DFT (PBEsol) run on RuOs₃Al₄ (space group Im-3m) finished: bulk elastic modulus = 247 GPa
DFT (PBEsol) run on ScInN2 (space group R-3m) finished: bulk elastic modulus = 196 GPa
DFT (PBEsol) run on YGaN₂ (space group P-4m2) finished: bulk elastic modulus = 138 GPa
DFT (PBEsol) run on AgAlS₂ (space group P3m1) finished: bulk elastic modulus = 88 GPa
DFT (PBEsol) run on zinc-blende BeS (space group F-43m), -0.5% uniaxial strain along [110] finished: bulk elastic modulus = 99 GPa; vs experiment: unstrained BeS (F-43m): bulk modulus = 105 GPa
DFT (PBEsol) run on BAlP₂ (space group P3m1) finished: bulk elastic modulus = 108 GPa
DFT (PBEsol) run on cubic Laves phase Au₂Pb finished: bulk elastic modulus = 106 GPa
DFT (PBEsol) run on Ag, at 6 GPa finished: bulk elastic modulus = 154 GPa; vs experiment: Ag (fcc, Fm-3m) at ambient pressure: bulk modulus = 100 GPa